First-principles data

C2NbTa in Pmma, No. 51 by revPBE => computed band-gap energy 0.0 eV
HfZr3O8 in Pmm2 by WC => computed band-gap energy 4.0 eV
4H-Se2Sn by r²SCAN+rVV10 => computed band-gap energy 0.7 eV; vs experimental value: Se2Sn (1T layered hexagonal (trigonal), P-3m1): band gap = 1.21 eV (77.6 K, scanning tunneling spectroscopy)
AlB5N5P in P3m1, No. 156 by r2SCAN => computed band-gap energy 0.0 eV
HS in Fm-3m, No. 225 by r2SCAN => computed band-gap energy 0.0 eV
GeO8SnTi2 in Pmmm, No. 47, ε_[001] = +0.8%, uniaxial by PBE => computed band-gap energy 1.3 eV
Ge3N8Si2Sn in Pm, No. 6, +1.2% (001) biaxial strain by HSE06@PBE => computed band-gap energy 3.6 eV
CsCl-type AgBr in Pm-3m, No. 221 by HSE06 => computed band-gap energy 1.3 eV; vs experimental value: AgBr (Fm-3m): band gap = 2.5 eV (powder, UV-vis diffuse reflectance)
Na2Se in P63/mmc, No. 194, pressurized to 0.5 GPa by PBE+D2 => computed band-gap energy 1.1 eV
HgZnSSe in P4/mmm by PBE => computed band-gap energy 0.0 eV
Cl3Ga4N3, free-standing 2D crystal, uniaxial strain εxx = -2%, x ∥ shortest lattice vector by HSE06@PBE => computed band-gap energy 3.8 eV
Al2CaHfO6 in R32, No. 155 by HSE06 => computed band-gap energy 5.5 eV